According to r2SCAN+rVV10, cubic PbTiO3 (Pm-3m, no. 221) has a mean atomic volume of 12.1 Å³/atom. Experiment gives PbTiO3 (P4mm) a volume of 12.66 Å³/atom (90 K, diffraction).
According to r2SCAN+rVV10, CsLiUSe3 (Cmcm, no. 63) has a mean atomic volume of 29.9 Å³/atom.
At the DFT (r2SCAN) level, Na2B5C2N3 (C2221) shows a mean atomic volume of 10.9 Å³/atom.
At the DFT (r2SCAN) level, Sr5Mg21Ge15 (P4/m) shows a mean atomic volume of 22.5 Å³/atom.
At the r2SCAN+rVV10 level, La3Te3S (R3c, no. 161) shows a mean atomic volume of 30.1 Å³/atom.
At the DFT (r2SCAN) level, NaAg2O4 (I41/a, no. 88) shows a mean atomic volume of 13.4 Å³/atom.
According to DFT (r2SCAN), KBa7Sr7Gd(O2)16 (P1, no. 1) has a mean atomic volume of 15.6 Å³/atom.
At the r2SCAN+rVV10 level, NbO2F (P3121) shows a mean atomic volume of 14.9 Å³/atom.
According to DFT (r2SCAN), AlTcN2 (C2, no. 5) has a mean atomic volume of 11.2 Å³/atom.
According to DFT (r2SCAN), CaY7B16 (P6/mmm, no. 191) has a mean atomic volume of 12.2 Å³/atom.
According to DFT (LDA), SrCa2CuZn2Si3 (Cmcm, no. 63) has a mean atomic volume of 20.4 Å³/atom.
According to hybrid DFT (HSE06), PbCu11Zn6AlGe5Se24 (P1, no. 1) has a mean atomic volume of 22.8 Å³/atom.
At the HSE06+D3 level, ScAlAs2 (I-42d, no. 122) shows a mean atomic volume of 24.5 Å³/atom.
At the DFT (r2SCAN) level, Nd3InB24 (Im-3m, no. 229) shows a mean atomic volume of 10.2 Å³/atom.
According to DFT (r2SCAN), Na6MgScAl3SnO12 (C2, no. 5) has a mean atomic volume of 10.4 Å³/atom.
According to DFT (r2SCAN), In2SeS2 (P-3m1, no. 164) has a mean atomic volume of 26.4 Å³/atom.